Computed values

When Pb<sub>2</sub>TiNbO<sub>6</sub> (#123) (uniaxial strain ε = -1.5% along [110]) is calculated with DFT-PBEsol, the unit-cell parameter a is 3.973 Å, the unit cell dimension c is 7.979 Å, the mass per unit volume is 8.589 g cm⁻³, the mean nearest-neighbour distance is 2.128 Å, the smallest first-neighbour distance of lead is 2.712 Å and the longest center-to-vertex distance in the Pb coordination polyhedron is 2.922 Å.

When CdZnSi<sub>2</sub>O<sub>6</sub> (#146) (ε<sub>biax</sub> = +1.5% in the (0001) plane) is calculated with DFT-r2SCAN, the unit-cell parameter a is 4.904 Å, the unit cell dimension c is 14.41 Å, the mass per unit volume is 5.479 g cm⁻³, the mean nearest-neighbour distance is 1.851 Å, the smallest first-neighbour distance of silicon is 1.766 Å and the longest center-to-vertex distance in the Si coordination polyhedron is 1.873 Å.

When Ca<sub>5</sub>Ga<sub>2</sub>As<sub>6</sub> (#55) (ε<sub>biax</sub> = +2.4% in the (100) plane) is calculated with DFT-r2SCAN, the unit-cell parameter a is 11.29 Å, the unit-cell edge length b is 13.49 Å, the unit cell dimension c is 4.253 Å, the mass per unit volume is 4.048 g cm⁻³, the mean nearest-neighbour distance is 2.708 Å and the smallest first-neighbour distance of gallium is 2.477 Å. When Ca5Ga2As6 (Pbam) is measured, a = 11.357, b = 13.224, c = 4.138 Å (diffraction, on the paper's own axes). When unstrained Ca5Ga2As6 (orthorhombic, Pbam) is measured, the density is 4.218 g/cm³ (X-ray density).

When Fe3Co2Ni7 (P-4m2) (-1.2% biaxial strain in the (001) plane) is calculated with DFT-PBEsol, the unit-cell parameter a is 3.459 Å, the unit cell dimension c is 10.50 Å, the mass per unit volume is 9.200 g cm⁻³, the mean nearest-neighbour distance is 2.446 Å, the smallest first-neighbour distance of cobalt is 2.446 Å and the longest center-to-vertex distance in the Co coordination polyhedron is 2.459 Å.

When CrTaS<sub>4</sub> (#65) (uniaxial strain ε = -1.5% along [010]) is calculated with DFT-PBEsol, the unit-cell parameter a is 7.990 Å, the unit-cell edge length b is 8.035 Å, the unit cell dimension c is 3.408 Å, the mass per unit volume is 5.483 g cm⁻³, the mean nearest-neighbour distance is 2.327 Å and the smallest first-neighbour distance of chromium is 2.300 Å.

We ran DFT-PBEsol on InNaO (P4/mmm) and found that its unit-cell parameter a is 3.348 Å, its unit cell dimension c is 4.446 Å, its mass per unit volume is 5.127 g cm⁻³, its mean nearest-neighbour distance is 2.271 Å, its smallest first-neighbour distance of indium is 2.223 Å and its longest center-to-vertex distance in the In coordination polyhedron is 2.223 Å.

We ran rev-vdW-DF2 on SnBi<sub>2</sub>Sb<sub>2</sub>Te<sub>7</sub> (#156) (ε<sub>biax</sub> = +0.8% in the (0001) plane) and found that its unit-cell parameter a is 4.429 Å, its unit cell dimension c is 23.75 Å, its mass per unit volume is 6.885 g cm⁻³, its mean nearest-neighbour distance is 3.106 Å, its smallest first-neighbour distance of bismuth is 3.090 Å and its longest center-to-vertex distance in the Bi coordination polyhedron is 3.277 Å.

We ran DFT-PBE on PdNi6AgIn4 (Pmm2) (+1.5% biaxial strain in the (001) plane) and found that its unit-cell parameter a is 4.499 Å, its unit-cell edge length b is 5.263 Å, its unit cell dimension c is 8.755 Å, its mass per unit volume is 8.217 g cm⁻³, its mean nearest-neighbour distance is 2.571 Å and its smallest first-neighbour distance of indium is 2.571 Å.

We ran PBE+D3(BJ) on Sn<sub>2</sub>PtS<sub>5</sub>Se (#156) (uniaxial strain ε = -1% along [0001]) and found that its unit-cell parameter a is 3.664 Å, its unit cell dimension c is 16.26 Å, its mass per unit volume is 5.901 g cm⁻³, its mean nearest-neighbour distance is 2.536 Å, its smallest first-neighbour distance of tin is 2.577 Å and its longest center-to-vertex distance in the Sn coordination polyhedron is 2.675 Å.

We ran DFT-PBEsol on ordered Ta<sub>0.5</sub>Nb<sub>0.5</sub>Ru (#123) and found that its unit-cell parameter a is 3.031 Å, its unit cell dimension c is 6.771 Å, its mass per unit volume is 12.71 g cm⁻³, its mean nearest-neighbour distance is 2.698 Å, its smallest first-neighbour distance of ruthenium is 2.663 Å and its longest center-to-vertex distance in the Ru coordination polyhedron is 3.161 Å.

We ran PBE+D3(BJ) on In3GaTe2Se2 (P3m1) (+2% biaxial strain in the (0001) plane) and found that its unit-cell parameter a is 4.212 Å, its unit cell dimension c is 16.46 Å, its mass per unit volume is 5.431 g cm⁻³, its mean nearest-neighbour distance is 2.702 Å, its smallest first-neighbour distance of gallium is 2.623 Å and its longest center-to-vertex distance in the Ga coordination polyhedron is 2.719 Å.

We ran DFT-PBEsol on WTiO<sub>4</sub> (#65) and found that its unit-cell parameter a is 6.631 Å, its unit-cell edge length b is 6.859 Å, its unit cell dimension c is 2.841 Å, its mass per unit volume is 7.601 g cm⁻³, its mean nearest-neighbour distance is 1.971 Å and its smallest first-neighbour distance of titanium is 1.965 Å.

We ran DFT-PBE on TiVO<sub>4</sub> (#119) (uniaxial strain ε = -0.5% along [001]) and found that its unit-cell parameter a is 3.775 Å, its unit cell dimension c is 9.515 Å, its mass per unit volume is 3.987 g cm⁻³, its mean nearest-neighbour distance is 1.929 Å, its smallest first-neighbour distance of vanadium is 1.922 Å and its longest center-to-vertex distance in the V coordination polyhedron is 1.948 Å.

When ordered AlAs<sub>0.8</sub>Sb<sub>0.2</sub> (#160) (uniaxial strain ε = +1.6% along [0001]) is calculated with DFT-PBEsol, the unit-cell parameter a is 4.071 Å, the unit cell dimension c is 50.91 Å, the mass per unit volume is 3.793 g cm⁻³, the mean nearest-neighbour distance is 2.494 Å, the smallest first-neighbour distance of arsenic is 2.479 Å and the longest center-to-vertex distance in the As coordination polyhedron is 2.489 Å.

We ran DFT-r2SCAN on gamma-lithium orthovanadate (uniaxial strain ε = +1.5% along [001]) and found that its unit-cell parameter a is 10.76 Å, its unit-cell edge length b is 6.282 Å, its unit cell dimension c is 5.124 Å, its mass per unit volume is 2.604 g cm⁻³, its mean nearest-neighbour distance is 1.802 Å and its smallest first-neighbour distance of oxygen is 1.712 Å.

We ran DFT-r2SCAN on CsCl-type CsBr (Pm-3m) and found that its unit-cell parameter a is 4.325 Å, its mass per unit volume is 4.367 g cm⁻³ and its mean nearest-neighbour distance is 3.746 Å. In experiments on it, a = 4.29 Å (CsCl type) and the density is 4.44 g/cm³ (CsCl type, 293 K).

When MoO3 (Cmcm) is calculated with rev-vdW-DF2, the unit-cell parameter a is 3.768 Å, the unit cell dimension c is 3.748 Å, the mass per unit volume is 4.697 g cm⁻³, the mean nearest-neighbour distance is 1.802 Å, the smallest first-neighbour distance of oxygen is 1.679 Å and the longest center-to-vertex distance in the O coordination polyhedron is 1.943 Å. Measurements on MoO3 (Pnma) find a density of 4.69 g/cm³ (298 K).

When B2 AuZn (#221) (pressurized to 10 GPa) is calculated with DFT-PBEsol, the unit-cell parameter a is 3.068 Å, the mass per unit volume is 15.09 g cm⁻³, the mean nearest-neighbour distance is 2.657 Å, the smallest first-neighbour distance of gold is 2.657 Å, the longest center-to-vertex distance in the Au coordination polyhedron is 2.657 Å and the relative volume change is -5.788 %. Experiment gives AuZn (B2, Pm-3m) at ambient pressure a = 3.14 Å.

We ran DFT-PBE on RuCoAl<sub>2</sub> (#225) and found that its unit-cell parameter a is 5.868 Å, its mass per unit volume is 7.034 g cm⁻³ and its mean nearest-neighbour distance is 2.541 Å.

When Sn<sub>2</sub>ZrTiO<sub>6</sub> (#25) (uniaxial strain ε = +3% along [001]) is calculated with DFT-PBE, the unit-cell parameter a is 3.929 Å, the unit-cell edge length b is 7.794 Å, the unit cell dimension c is 4.800 Å, the mass per unit volume is 5.337 g cm⁻³, the mean nearest-neighbour distance is 2.003 Å and the smallest first-neighbour distance of titanium is 1.714 Å.

When cubic diamond (carbon) is calculated with DFT-r2SCAN, the unit-cell parameter a is 3.560 Å, the mass per unit volume is 3.536 g cm⁻³ and the mean nearest-neighbour distance is 1.542 Å. Measurements on it find a = 3.57 Å (diamond) and a density of 3.5 g/cm³ (diamond (bort)).

When LaTa<sub>3</sub>O<sub>9</sub> (#12) is calculated with DFT-PBEsol, the unit-cell parameter a is 16.64 Å, the unit-cell edge length b is 5.541 Å, the unit cell dimension c is 9.673 Å, the mass per unit volume is 7.511 g cm⁻³, the mean nearest-neighbour distance is 2.001 Å and the β (conventional cell) is 125.0 degrees.

When YScCl<sub>6</sub> (#146) is calculated with PBE+D3(BJ), the unit-cell parameter a is 6.574 Å, the unit cell dimension c is 17.61 Å, the mass per unit volume is 2.619 g cm⁻³ and the mean nearest-neighbour distance is 2.511 Å.

We ran DFT-PBEsol on hexagonal-diamond Ge (P63/mmc) (+2.4% biaxial strain in the (0001) plane) and found that its unit-cell parameter a is 4.102 Å, its unit cell dimension c is 6.559 Å, its mass per unit volume is 5.047 g cm⁻³, its mean nearest-neighbour distance is 2.483 Å, its smallest first-neighbour distance of germanium is 2.483 Å and its longest center-to-vertex distance in the Ge coordination polyhedron is 2.499 Å. In the lab, Ge (P63/mmc) shows a = 3.986, c = 6.577 Å (nanostructure, synchrotron X-ray diffraction). In the lab, unstrained Ge (fcc, Fd-3m) shows a density of 5.32 g/cm³ (293 K).

When MgCu<sub>2</sub>O<sub>4</sub> (#88) (pressurized to 6 GPa) is calculated with DFT-PBE, the unit-cell parameter a is 5.358 Å, the unit cell dimension c is 9.324 Å, the mass per unit volume is 5.344 g cm⁻³, the mean nearest-neighbour distance is 1.881 Å, the smallest first-neighbour distance of magnesium is 2.174 Å and the longest center-to-vertex distance in the Mg coordination polyhedron is 2.313 Å.

When PtRh<sub>2</sub>Ni<sub>3</sub>Al<sub>6</sub> (#25) (ε<sub>biax</sub> = +4.5% in the (100) plane) is calculated with DFT-PBEsol, the unit-cell parameter a is 2.777 Å, the unit-cell edge length b is 6.102 Å, the unit cell dimension c is 9.449 Å, the mass per unit volume is 7.662 g cm⁻³, the mean nearest-neighbour distance is 2.569 Å and the smallest first-neighbour distance of rhodium is 2.588 Å.

When ordered Si<sub>0.5</sub>Ge<sub>0.25</sub>Sn<sub>0.25</sub> (#160) (uniaxial strain ε = +0.8% along [1-100]) is calculated with DFT-r2SCAN, the unit-cell parameter a is 4.111 Å, the unit cell dimension c is 20.06 Å, the mass per unit volume is 4.220 g cm⁻³, the mean nearest-neighbour distance is 2.457 Å, the smallest first-neighbour distance of silicon is 2.403 Å and the longest center-to-vertex distance in the Si coordination polyhedron is 2.601 Å.

We ran rev-vdW-DF2 on Ca<sub>3</sub>SnI<sub>8</sub> (#156) (ε<sub>biax</sub> = +1% in the (0001) plane) and found that its unit-cell parameter a is 4.514 Å, its unit cell dimension c is 27.71 Å, its mass per unit volume is 4.260 g cm⁻³, its mean nearest-neighbour distance is 3.157 Å, its smallest first-neighbour distance of iodine is 3.141 Å and its longest center-to-vertex distance in the I coordination polyhedron is 3.205 Å.

When PbZnTe<sub>2</sub> (#31) is calculated with rev-vdW-DF2, the unit-cell parameter a is 4.373 Å, the unit-cell edge length b is 4.838 Å, the unit cell dimension c is 12.70 Å, the mass per unit volume is 6.525 g cm⁻³ and the mean nearest-neighbour distance is 2.734 Å.

We ran DFT-r2SCAN on ordered PbS<sub>0.5</sub>Te<sub>0.5</sub> (#25) (ε<sub>biax</sub> = +1.5% in the (100) plane) and found that its unit-cell parameter a is 4.367 Å, its unit-cell edge length b is 6.376 Å, its unit cell dimension c is 4.677 Å, its mass per unit volume is 7.319 g cm⁻³, its mean nearest-neighbour distance is 2.978 Å and its smallest first-neighbour distance of sulfur is 2.823 Å.

We ran DFT-PBE on Mg<sub>2</sub>Zn<sub>2</sub>S<sub>3</sub>Se (#156) and found that its unit-cell parameter a is 3.987 Å, its unit cell dimension c is 13.07 Å, its mass per unit volume is 3.272 g cm⁻³ and its mean nearest-neighbour distance is 2.418 Å.

We ran DFT-PBEsol on gallium antimonide (GaSb) (#123) and found that its unit-cell parameter a is 3.182 Å, its unit cell dimension c is 4.531 Å, its mass per unit volume is 6.930 g cm⁻³, its mean nearest-neighbour distance is 3.182 Å and its minimum distance from Ga to any other atom is 3.182 Å. Measurements on GaSb (F-43m) find a density of 5.61 g/cm³ (300 K).